Simulation summary

PBEsol+DMFT at 600 K, paramagnetic predicts that hematite (iron sesquioxide) (double counting: following, bands: pbesol, kelvin: 600) has a paramagnetic bandgap Eg calculated with DMFT of 3.92 eV, a maximum single-axis long-lived local moment of the paramagnetic phase from DMFT of 4.70 Bohr magnetons and a maximum DMFT instantaneous local moment √⟨m_z²⟩ of 4.73 Bohr magnetons. Experimentally, Fe2O3 (hematite (corundum type), R-3c) has a band gap of 2.0 eV (literature experiment). PBEsol+DMFT at 600 K, paramagnetic predicts that Fe2O(PO4) [C2/c] (remark: probably too wide) has a paramagnetic bandgap Eg calculated with DMFT of 4.1 eV.